First-principles data

revPBE run on HfC (space group P63mc), -1.5% biaxial strain in the (0001) plane, other dimensions held finished: energy relative to the unstrained cell = 8.979 meV/atom, mean in-plane stress, positive in tension = -6.038 GPa
DFT (PBEsol) run on NbMoTe4, sheet, +1% biaxial strain in its plane finished: mean distance to the nearest neighbour = 2.727 Å, height between the outermost atoms = 3.787 Å, shortest distance from Nb to its first shell of neighbours = 2.770 Å, longest distance from Nb to its first shell of neighbours = 2.787 Å
DFT (PBEsol) run on SbGaPAs (space group R3m) finished: density of states within about 0.2 eV of the Fermi level = 0.233 states/eV per atom, mean Fermi velocity = 4.161 10⁵ m/s
HSE06 hybrid DFT run on Cd2TiO4 (space group No. 55), at the lattice parameters of Cd2SnO4 finished: calculated smallest direct gap = 2.848 eV
DFT-LDA run on AlN (aluminum nitride), -1% [11-20] uniaxial strain finished: energy relative to the unstrained cell = 1.036 meV/atom, uniaxial stress, positive in tension = -3.289 GPa
DFT (PBE) run on CuAu-ordered In0.5Ga0.5Sb, -2.4% [100] uniaxial strain finished: volume = 33.3 Å³/atom
PET-OMAD-S (machine-learned potential) run on CaMgSi (calcium magnesium silicide) (space group No. 129) (remark: without LO-TO splitting) finished: highest zone-center phonon frequency = 310 cm-1
DFT (PBEsol) run on zinc-blende copper(I) chloride (space group No. 216), -1.5% biaxial strain parallel to (110) finished: calculated band gap = 0.98 eV; vs observed: unstrained CuCl (F-43m): band gap = 3.4 eV
MACE-MPA-0 (machine-learned potential) run on FeMn7C2 (space group P4/mmm) finished: shear modulus (Hill average) = 92.47 GPa, Young's modulus (Hill average) = 227.2 GPa, elastic constant C11 = 236.7 GPa, elastic constant C12 = 106.4 GPa, elastic constant C13 = 51.90 GPa, elastic constant C33 = 368.1 GPa
DFT (PBEsol) run on CaPbTi2O6 (space group No. 99), +1.2% [110] uniaxial strain finished: mean electron effective mass = 0.69 m_e
DFT (PBEsol) run on MnFeP2S6, ultrathin sheet finished: electron affinity = 4.50 eV
PET-MAD-S 1.6 (machine-learned potential) run on NaBeAs (space group No. 194) finished: formation energy = -0.54 eV/atom
DFT (PBEsol) run on ScCu3In2O6 (space group No. 12), +1.5% [010] uniaxial strain finished: longest distance from O to its first shell of neighbours = 1.826 Å, mean transverse strain = -0.376 %
PET-OMAD-S+D3(BJ) (machine-learned potential) run on ordered InSe0.5S0.5 (space group No. 187), -1% [11-20] uniaxial strain finished: volume = 26.0 Å³/atom
rigid-ion Morse (force field) run on Si2GeO6 (space group No. 21), at 10 gigapascals finished: volume = 13.9 Å³/atom
DFT (PBE) run on MnGe4Se2Te3 (space group I4mm), -1% uniaxial strain along [001] (remark: doubtful) finished: density of states within about 0.2 eV of the Fermi level = 0.078 states/eV per atom, spin polarisation near the Fermi level = 30.68 %, energy relative to the unstrained cell = 0.652 meV/atom
DFT-LDA run on ordered Sn0.5Si0.5O2 (space group No. 65) finished: volume = 9.7 Å³/atom
PBE+D3(BJ) run on ScB3N4 (space group No. 25), at the lattice parameters of AlB3N4 finished: density of states within about 0.2 eV of the Fermi level = 0.230 states/eV per atom
DFT-LDA run on Ga2AlN3 (space group No. 71) finished: volume = 8.9 Å³/atom
PET-OMat-S (machine-learned potential) run on YV2CoH6 (space group No. 38) finished: formation energy = -0.15 eV/atom
SevenNet-0 (machine-learned potential) run on Li2TaNbO6 (space group No. 146) finished: volume = 11.6 Å³/atom
DFT-LDA run on AuLi5Cl6 (space group No. 146) finished: mean electron effective mass = 0.51 m_e
DFT (PBE) run on SnSi2O6 (space group No. 5) finished: volume = 14.9 Å³/atom
MACE-MPA-0 (machine-learned potential) run on AlGaB2P4 (space group No. 111) (remark: without LO-TO splitting) finished: highest zone-center phonon frequency = 471 cm-1